First-principles data

At the PBEsol level, LaCuOSe [No. 129] shows a static k value of 20.6.

At the PBE+D3(BJ) level, Se2S [No. 5] ((001) plane strained biaxially by -2%) (remark: doubtful) shows a static k value of 18.1.

Experimentally, CaO (Fm-3m) has a static permittivity of 12 (NaCl type). According to PBE, rock-salt CaO [Fm-3m] has a static k value of 16.3.

In the lab, GaN (F-43m) shows a static permittivity of 9.4 (zincblende, 300 K). According to PBE, zinc-blende GaN [No. 216] has a static k value of 10.9.

According to PBE, BeZnO2 [No. 156] ((0001) plane strained biaxially by +1.5%) has a static k value of 11.5.

As measured, Hf0.5Zr0.5O2 (orthorhombic Pca2_1 (ferroelectric), Pca21) has a static permittivity of 32 (film, 10 nm, 300 K, capacitance-electric field measurement). At the LDA level, HfZrO4 [I-4m2] shows a static k value of 13.4.

At the PBE level, Rb2PtC2 [P-3m1] (remark: doubtful) shows a static k value of 13.9.

At the PBEsol level, AlGaPAs [No. 26] (remark: doubtful) shows a static k value of 12.3.

According to PBEsol, B4PN3 [No. 215] has a static k value of 8.4.

At the PBEsol level, ordered Al0.5Ga0.5As [No. 115] ((001) in-plane biaxial strain of +1.6%, no out-of-plane cell relaxation) (remark: doubtful) shows a static k value of 14.6.

At the PBEsol level, kalsilite (KAlSiO4) [No. 173] ((0001) plane strained biaxially by -1%) shows a static k value of 6.3.

According to PBE, ordered In0.5Al0.5P [No. 115] ((001) plane strained biaxially by +0.5%) has a static k value of 12.3.

In experiments on La2O3 (P-3m1), the static permittivity is 30 (approximate value). At the PBEsol level, hexagonal La2O3 [No. 164] shows a static k value of 26.2.

According to PBE, wurtzite BeSe has a static k value of 7.7.

At the PBEsol level, ordered Ga0.5Al0.5N [No. 166] ((0001) plane strained biaxially by +1%) shows a static k value of 33.5.

According to r2SCAN, ordered AlP0.5As0.5 [No. 156] ([11-20] axis strained uniaxially by +0.5%) has a static k value of 9.9.

According to PBE+D3(BJ), CaCdBr4 [No. 10] (+3% axial strain along [001] at fixed cross-section) has a static k value of 7.2.

According to PBEsol, Li3Bi [No. 194] (+2.4% axial strain along [11-20] at fixed cross-section) (remark: doubtful) has a static k value of 14.6.

At the PBEsol level, InScO3 [No. 12] (at a pressure of 10 GPa) shows a static k value of 16.5.

At the PBE+D3(BJ) level, WMoS2Se2 [No. 156] ((0001) in-plane biaxial strain of -4.5%, no out-of-plane cell relaxation) shows a static k value of 14.1.

According to PBEsol, ordered Sc0.5In0.5N [No. 156] has a static k value of 13.0.

As measured, unstrained ZnTe (zincblende, F-43m) has a static permittivity of 10.1 (single crystal). At the PBEsol level, cubic ZnTe ((001) plane strained biaxially by +0.75%) (remark: doubtful) shows a static k value of 11.6.

Experiment gives unstrained ZrO2 (tetragonal, P42/nmc) a static permittivity of 26 (ceramic, 298 K, at 100 kHz). According to PBE, t-ZrO2 ((001) plane strained biaxially by -1%) has a static k value of 61.3.

Experimentally, Sc2O3 (phase not stated) has a static permittivity of 14 (single crystal, 298 K, 50 Hz to 50 kHz). According to PBEsol, Sc2O3 [No. 167] has a static k value of 20.4.

When KCl (Fm-3m) is measured, the static permittivity is 4.84 (NaCl type). At the PBEsol level, sylvite (KCl) shows a static k value of 5.2.

At the PBE+D3(BJ) level, WS2 [No. 194] ((0001) plane strained biaxially by -3%) shows a static k value of 11.6.

Experimentally, CaTiO3 (perovskite, Pnma) has a static permittivity of 165 (ceramic, 298 K, 0 to 10 MHz). According to PBE, CaTiO3 [No. 99] has a static k value of 21.1.

At the PBEsol level, InGaMgO4 [R3m] (+3% biaxial strain in the (0001) plane, other dimensions held) shows a static k value of 11.1.

In the lab, unstrained BP (zincblende, F-43m) shows a static permittivity of 11 (300 K). According to PBE+D3(BJ), zinc-blende BP [F-43m] (-1.5% uniaxial strain along [111]) has a static k value of 9.3.

At the r²SCAN+D3(BJ) level, InGa2P3 [No. 119] ([100] axis strained uniaxially by -3.6%) shows a static k value of 11.7.

At the PBEsol level, GeSi5N8 [R-3m] shows a static k value of 13.4.

When MgSiO3 (enstatite, Pbca) is measured, the static permittivity is 8.23. According to PBEsol, MgSiO3 [No. 155] has a static k value of 10.4.